compound	space group	system	functional	remark	result	lab value
RhCo	R-3m	-	vdW-DF-cx	-	net magnetization 0.99 μ_B/atom	-
RbLiNb2O6	R3	-	MACE-MPA-0+D3(BJ) (machine-learned potential)	-	mean atomic volume 16.1 A^3/atom	-
hexagonal Ni1 P1 Pd1	P-62m	-	GGA-PBEsol	-	mean atomic volume 12.2 A^3/atom	-
HoN	Fm-3m	-	r2SCAN+rVV10	-	mean atomic volume 14.2 A^3/atom	volume = 14.44 Å³/atom (diffraction)
Hf1 Te4 V1	-	2D sheet	LDA	-	calculated bandgap 0.00 eV	-
rock-salt cesium fluoride	-	at 2 GPa	r²SCAN	-	CBM effective mass 0.57 m0	-
trigonal ordered MoSe₀.₂₅Te₁.₇₅	P3m1	-	optB88-vdW	doubtful: it includes the strain energy of another functional's geometry	E_form -0.21 eV/atom	-
cubic Ag1 Al2 Ti1	Fm-3m	-	PET-OMat-S (machine-learned potential)	-	VRH shear modulus G 29.80 GPa; VRH-averaged elastic modulus E 81.17 GPa; Poisson's ratio (Voigt–Reuss–Hill average) 0.362; polycrystalline longitudinal sound velocity 5.090 km/s; polycrystalline shear wave velocity 2.368 km/s; Debye temperature from elastic constants 312.6 K	-